First-principles data

Within GW (G₀W₀@PBE), InAlPAs (Pmm2) (at 1 GPa) is found to have a theoretical electronic band gap of 1.51 eV.
Mn$_{2}$V$_{2}$Ta$_{2}$O$_{9}$ (P$\bar{3}$c1) was studied in r²SCAN, where its maximum spin magnetic moment on a single atom equals 4.480 μ_B.
Au$_{2}$WS$_{4}$ (P$\bar{4}$2m) was studied in LDA, where its theoretical electronic band gap equals 0.65 eV.
Li$_{2}$VInO$_{4}$ (P2/m) was studied in PBE, where its electronic DOS in a window of about ±0.2 eV centered on the Fermi energy equals 0.349 states/eV per atom, its electron spin polarization in an energy window around E$_{F}$ equals 100 % and its maximum spin magnetic moment on a single atom equals 1.815 μ_B.
Within PBEsol, YF$_{3}$ (P$\bar{3}$m1) (at 12 GPa) is found to have a lowest optical-branch frequency at the BZ center (negative for an imaginary mode) of 132.0 cm⁻¹, a direction-averaged optical dielectric constant of 2.505, a zero-frequency electronic refractive index (directional average) of 1.583 and a birefringence (n$_{e}$ − n$_{o}$) of 0.016. When YF3 (Pnma) at ambient pressure is measured, the electronic permittivity is 2.397 (along b, 295 K, polarized infrared reflectance) and the refractive index is 1.46 (at 2500 nm).
Within HSE06@PBE, WGePbO6 (P2) is found to have a theoretical lowest direct bandgap of 5.205 eV.
Within PBEsol, TaRhCo2 (P4/mmm) is found to have an E$_{form}$ of -0.37 eV/atom.
Within PBE, Bi$_{3}$V$_{3}$N$_{8}$ (Pm) (+2.4% uniaxial strain along [100]) is found to have a mean atomic volume of 17.7 Å^3/atom.